According to PET-OMat-S (machine-learned potential), the (101̄0) surface plane of wurtzite GaP in P6₃mc (6.6 Å film) has a surface energy γ of 0.63 J m⁻². Experimentally, GaP (F-43m) has a surface energy of 2.6 J/m² (single crystal, (100) face, indentation bend fracture).

According to DFT-PBEsol, N substituting for O (site 6 of 6) in W3MoO12 in P4 (1 in 24) has an a-axis lattice constant of 5.255 angstrom, a cell length c of 7.886 angstrom, an average nearest-neighbor distance at the doped site of 1.808 angstrom and a change in cell volume per atom of 0.624 %.

At the DFT-r2SCAN level, the (001) surface plane of Pd₄Se in P4̄2₁c (5.6 Å film) shows a work function Φ of 5.01 eV.

At the DFT-PBE level, the (111) surface of L12 Ag3Mg in Pm-3m (9.6 Å film) (remark: doubtful: the k-mesh, or the interpolation on it, may be too coarse) shows a density of states within about 0.2 eV of the Fermi energy of 0.351 states/eV per atom.

According to r2SCAN+rVV10, a sheet of Al2SeS in R3m (3 layers) has a valence band maximum below the vacuum level of 5.94 eV.

According to DFT-PBEsol, the (010) surface plane of AuAlS₃ in Cc (16.9 Å film) has an EA of 5.59 eV.

According to DFT-PBE, Al substituting for Cd in Ti2CdPb in Pmmm (1 in 8) has a density of states within about 0.4 eV of the Fermi energy of 0.911 states/eV per atom.

According to HSE06@PBE, the (100) surface of NaInSeTe in C2/m (8.0 Å film) has an EA of 3.66 eV.

According to DFT (LDA), a carbon-for-nitrogen substitution (site 1 of 4) in Ti₆NbN₇ in R3̄m (14.3% C) has a density of states within about 0.4 eV of the Fermi energy of 0.422 states/eV per atom.

According to r2SCAN+rVV10, a 2D slab of SnBiSbTe₄ in C2/m (1 layer) has an average nearest-neighbor distance of 3.069 angstrom, a thickness between the outermost atoms of 11.15 angstrom and an a-axis lattice constant of 4.354 angstrom.

At the DFT-r2SCAN level, t-ZrO₂ shows a calculated minimum direct band gap of 4.710 eV. Measurements on ZrO2 (tetragonal, P42/nmc) find a smallest direct gap of 5.87 eV (film, nanostructure, 5 nm layers in Al2O3 nanolaminate, Al2O3 absorption subtracted, optical transmission and reflection).

According to DFT (LDA), a neutral molybdenum vacancy defect (site 1 of 3) in ordered W₀.₂₅Mo₀.₇₅Te₂ in Pmm2 (24-atom cell, from the pure elements) (remark: doubtful: it includes the strain energy of another functional's geometry) has a formation energy E_f of 3.29 eV.

At the WC level, the (110) surface plane of zincblende GaBi (6.8 Å film) shows a work function Φ of 4.11 eV.

According to SevenNet-l3i5 (machine-learned potential), ZrTiN in Cmmm has a polycrystalline shear modulus in the Voigt-Reuss-Hill approximation of 48.58 GPa and a polycrystalline Young's modulus (Hill) of 134.0 GPa.

According to DFT-PBE, a 2D slab of CdGeBr₄Cl₂ has a valence band maximum below the vacuum level of 7.05 eV.

According to DFT-PBE, the (10-10) surface of TaN in P-62m (7.4 Å film) has a calculated energy band gap of 0.00 eV. Measurements on bulk TaN (ε, hexagonal, P-62m) find a band gap of 0 eV (a metal, no gap).

At the DFT-PBEsol level, TiMoWNiGe₈ in Pm shows an E_f of -0.17 eV/atom.

At the revPBE level, the (101̄0) surface plane of hexagonal close-packed Ag (12.4 Å film) shows a surface energy γ of 0.78 J m⁻². In experiments on Ag (Fm-3m), the mean surface energy is 1.14 J/m² (crystal-vapor).

At the DFT (LDA) level, a neutral silicon vacancy defect (4-fold site) in GeSi₂C₂Sn in P3m1 (24-atom cell) shows a density of states within about 0.4 eV of the Fermi energy of 0.204 states/eV per atom.

According to DFT-PBEsol, wurtzite MgTe in P63mc has an average volume per atom of 33.4 Å³/atom. In experiments on it, the volume is 32.42 Å³/atom (diffraction).

At the PBE+rVV10L level, the (100) surface plane of YScInN₃ in Imm2 (5.0 Å film) (remark: doubtful: it includes the strain energy of another functional's geometry) shows a surface energy γ of 2.46 J m⁻².

At the DFT-HSE06 level, a neutral interstitial hydrogen atom in Bi₂VAsO₈ in C2 (24-atom cell) (remark: doubtful) shows a calculated largest gap near E_F of 2.604 eV.

According to PBE+D3(BJ), the (112̄0) surface plane of PbSiGe₂ in R3m (4.2 Å film) has a valence band maximum below the vacuum level of 4.60 eV.

According to HSE06@PBE, the (112̄0) surface plane of ordered Sn₀.₅Si₀.₅C in R3m (5.0 Å film) has a calculated minimum direct band gap of 0.786 eV.

At the DFT-PBE level, La₂AsN in P4/mmm shows an average volume per atom of 24.7 Å³/atom.

According to DFT-PBEsol, ordered CdSe₀.₅S₀.₅ in P4̄m2 has a frequency of the highest optical mode at Γ in the computed cell of 269.9 cm^-1 and an E_mix (ref. CdS and CdSe, both F4̄3m) of 5.720 meV atom⁻¹.

According to PET-OMAD-S (machine-learned potential), Sn₂GeSi₃N₈ in Pm has an average volume per atom of 12.6 Å³/atom.

According to DFT-HSE06, a 2D slab of In₂Ga₂TeSe₃ (remark: doubtful: it includes the strain energy of another functional's geometry) has an enthalpy of mixing from the two-dimensional end members InGaSe₂ and InGaTe₂ of the same structure type of -2.618 meV atom⁻¹.

At the DFT-PBE level, the (112̄0) surface plane of AuCuSnBi in P3m1 (4.4 Å film) shows a work function Φ of 4.26 eV.

According to rev-vdW-DF2, InCrO₂Cl₂ in Pmm2 has a maximum site-projected spin moment of 2.842 Bohr magnetons.

At the HSEsol level, the (112̄0) surface plane of TiSiC₂ in P3m1 (6.5 Å film) shows a calculated minimum direct band gap of 1.648 eV.

At the DFT (LDA) level, Al₂AsI in Cm shows a density of states within about 0.4 eV of the Fermi energy of 0.143 states/eV per atom.